According to r2SCAN0, ZnAl2O4 spinel has a bulk modulus of 227 GPa. Experimentally, it has a bulk modulus of 201.7 GPa (normal spinel, high-pressure powder X-ray diffraction). At the B3LYP level, tetragonal KHF2 shows a lattice constant a of 5.714 Å and a lattice constant c of 6.883 Å. As measured, KHF2 (I4/mcm) has a = 5.68, c = 6.82 Å (F5_2 type).